First-principles data

Formula	Space group	System	Theory	Remark	Result	measured
MgPd5Se	P4/mmm	-	PET-OMat-S (machine-learned potential)	-	GH 44.49 GPa; E_VRH 119.1 GPa; stiffness matrix element C11 167.6 GPa; stiffness matrix element C12 102.5 GPa; stiffness matrix element C13 101.7 GPa; stiffness matrix element C33 160.5 GPa	-
intermetallic Ti2NbWAl2	I4mm	-	MACE-MPA-0 (machine-learned potential)	-	formation energy per atom -0.26 eV/atom	-
ordered GaSe0.75S1.25	P1	-2.4% biaxial strain in the (001) plane	r2SCAN meta-GGA	-	volume per atom 23.7 Å³ per atom	-
In3Ga3NAs5	Pmm2	-	PET-OMAD-S (machine-learned potential)	without LO-TO splitting	highest phonon wavenumber at q = 0 (without LO–TO splitting) 490 cm^-1	-
intermetallic NbPd2	Immm	-3% biaxial strain in the (100) plane	HSE06 hybrid DFT	-	volume per atom 15.1 Å³ per atom	-
Mg2Cd2ZnS5	Cm	-	r2SCAN meta-GGA	-	mean bond length at the Cd site for 4-fold coordination 2.538 Å	-
BaMnSO	P2_1/m	+1% biaxial strain in the (010) plane	r2SCAN meta-GGA	-	volume per atom 20.5 Å³ per atom	-
β′-molybdic anhydride	-	-	PBE0+SOC	-	theoretical minimum direct band gap 3.562 eV	MoO3 (orthorhombic alpha-MoO3, Pnma): smallest direct gap = 3.2 eV (nanostructure, diffuse reflectance spectroscopy)
BaSiS3	C2/m	-	r2SCAN meta-GGA	-	volume per atom 25.4 Å³ per atom	-
tetragonal potassium azide	-	-	GW (G0W0 from HSE06)	-	theoretical E_gap 7.61 eV	-
YInSTe	R3m	-	HSE06 hybrid DFT	-	bulk modulus 23 GPa	-
intermetallic Rh2CuAl	P4/mmm	-	RPA@r2SCAN	-	formation energy per atom -0.52 eV/atom	-
intermetallic AuIn2	P4/mmm	on the lattice of PdIn2	HSE06 hybrid DFT	doubtful	Fermi-surface average of vF 11.82 10⁵ m/s	-
ScSbO4	Cmmm	+1.6% uniaxial strain along [010], other dimensions held	r2SCAN meta-GGA	-	average nearest-neighbor distance ⟨dNN⟩ 2.000 Å; distance from antimony to the closest atom in its first coordination shell 1.951 Å; d_max from Sb to its first coordination shell 2.037 Å	-
Nb3W2Mo	P2/m	-	r2SCAN meta-GGA	without LO-TO splitting	highest phonon wavenumber at q = 0 (without LO–TO splitting) 244 cm^-1	-
Sr2AlNbO6 (strontium aluminum niobate)	P4/mmm	-	HSE06 hybrid DFT	-	formation energy per atom -3.10 eV/atom	-